Calculated properties

Calculations on Sr3MgSi2O8 (space group C2/c) with HSE06 hybrid DFT yield a calculated bandgap of 6.58 eV. In the lab, Sr3MgSi2O8 (monoclinic P21/a, P21/c) shows a band gap of 5.96 eV (powder, diffuse reflectance spectroscopy). With HSE06 hybrid DFT, we obtain for ThTeSe (space group Pnma) a calculated bandgap of 0.53 eV.